Computed values

Formula, Space group, Case, expt., Method, Remark, Result
trigonal K₁.₅Na₀.₅CrO₄, -, -2% uniaxial strain along [0001], unstrained K1.5Na0.5CrO4 (P-3m1): volume 15.97 Å³/atom (diffraction), DFT-PBE, -, volume 16.5 Å³ per atom
ordered BeZnS₁.₇₅Se₀.₂₅, P3m1, -, -, DFT-PBE, -, mean electron effective mass 0.28 electron masses
Co3Au, Pm-3m, -, -, AM05, -, elastic Debye temperature 391.9 K
LaSi₂TaO₈, I4̄m2, -, -, DFT-PBEsol, -, computed smallest direct gap 3.196 eV
Al₅C₃N, P6₃/mmc, +2% uniaxial strain along [0001], unstrained Al5C3N (P63mc): volume 11.22 Å³/atom (diffraction), PET-MAD-S 1.6 (machine-learned potential), -, volume 11.3 Å³ per atom
ordered AlAs₀.₂₅Sb₀.₅P₀.₂₅, Pm, -, -, DFT-PBE, -, lowest optical phonon at the zone centre (negative if imaginary) 48.79 cm⁻¹
HfSSe, P-3m1, at 8 GPa, -, PBE+D3(BJ), -, change in volume -13.19 %
ordered Cd₀.₅Zn₀.₅S, P3m1, "+1.5% uniaxial strain along [1-100], other dimensions held", -, HSE06@PBE, -, computed band gap 2.22 eV
HfSnSe₂Te₂, -, two-dimensional structure, -, DFT-r2SCAN, -, density of states within about 0.2 eV of the Fermi level 0.240 states/eV per atom
ordered AlSe₀.₅S₀.₅, -, two-dimensional structure, -, HSE06@PBE, -, computed band gap 2.82 eV
PdNiGe₂, P2₁/m, +3% biaxial strain in the (001) plane, -, DFT-PBEsol, -, computed band gap 0.00 eV
ordered In₀.₂₅Ga₀.₅Al₀.₂₅As, R3m, -1% uniaxial strain along [0001], -, PBE+D4, -, "energy relative to the unstrained cell 0.897 meV/atom; uniaxial stress, positive in tension -1.167 GPa"
Ni₃TeO₆, R3, -1% biaxial strain in the (0001) plane, "unstrained Ni3TeO6 (R3): ordered moment 2.03 μB (for Ni, neutron powder diffraction)", DFT-PBEsol, -, "largest spin moment on one atom 1.451 μB; energy relative to the unstrained cell 2.053 meV/atom; mean in-plane stress, positive in tension -3.003 GPa"
Fe7Co, Im-3m, +2.4% biaxial strain in the (001) plane, -, DFT-PBE, -, net magnetic moment 2.25 μB per atom
Ni₂HgSi, P4/mmm, -, -, PET-OMat-S (machine-learned potential), -, elastic constant C44 35.12 GPa; Poisson's ratio (Hill average) 0.365; longitudinal speed of sound in a polycrystal 4.161 km/s; transverse speed of sound in a polycrystal 1.917 km/s; elastic Debye temperature 270.1 K
Cs3KAg2Sb2, Pm, -, -, DFT-PBE, doubtful, static dielectric constant 13.1
La₂NiTiO₆, P4/mmm, on the lattice of La2NiAlO6, -, DFT-PBEsol, -, computed band gap 0.00 eV
PbGeSb₂TeSe₄, Cm, -, -, DFT-r2SCAN, -, density 5.926 g/cm³; mean distance to the nearest neighbour 2.668 Å; lattice constant a 13.37 Å; lattice constant b 5.963 Å; lattice constant c 9.496 Å; β of the conventional cell 134.3 °
HfTa₈AlC₆, P6̄m2, -, -, MACE-MPA-0 (machine-learned potential), -, volume 13.1 Å³ per atom
wurtzite ZnS, P6₃mc, "+2.4% uniaxial strain along [11-20], other dimensions held", "unstrained ZnS (2H, P63mc): band gap 3.91 eV (2 K, gap at Gamma)", DFT (LDA), -, computed smallest direct gap 2.369 eV
Ga₂AlP₃, Imm2, +4.5% shear strain between [001] and [100], -, HSE06@PBE, -, computed band gap 2.05 eV
Mg5ZnO6, C2/m, -3.6% uniaxial strain along [100], -, DFT (LDA), -, mean electron effective mass 0.34 electron masses
MnFe₂Co₄Ni₅, Pmmm, -, -, DFT-PBEsol, -, longest distance from Fe to its first shell of neighbours 2.471 Å
Ag₇CuNi₄Sn₄, Pm, -, -, DFT-r2SCAN, -, computed band gap 0.00 eV
NbSn₂Se₆, C2/m, -, -, PBE+D3(BJ), -, mean distance from the Sn site to its 6 nearest neighbours 2.741 Å
TaSi₃C₂Ge₂, Cm, -, -, DFT-PBEsol, -, density of states within about 0.2 eV of the Fermi level 0.254 states/eV per atom
TiBiO₃, R3̄, -, -, SevenNet-0+D3(BJ) (machine-learned potential), doubtful: it relaxed to a cell whose proportions differ from the given one's by over 8%, lowest optical phonon at the zone centre (negative if imaginary) 73.66 cm⁻¹
CaMgRb2F6, Fm-3m, -1% uniaxial strain along [001], -, DFT-PBE, -, "energy relative to the unstrained cell 0.547 meV/atom; uniaxial stress, positive in tension -0.993 GPa"
TaNbN2, P-6, +0.75% shear strain between [11-20] and [1-100], -, DFT-PBEsol, -, mean distance to the nearest neighbour 2.073 Å; shortest distance from Nb to its first shell of neighbours 2.040 Å; longest distance from Nb to its first shell of neighbours 2.171 Å
ZrGeO4, Cmmm, -, ZrGeO4 (I41/a): volume 10.41 Å³/atom (diffraction), PET-OMAD-S (machine-learned potential), -, volume 11.1 Å³ per atom
Pb₂TiSnO₆, Amm2, +4.5% shear strain between [001] and [010], -, DFT-PBE, doubtful, hole mass (harmonic mean over directions) 0.735 m_e
Cu2WS4, -, "sheet, +4% uniaxial strain in its plane, at right angles to a shortest lattice vector, other dimensions held", -, DFT-PBEsol, -, ionization potential 5.73 eV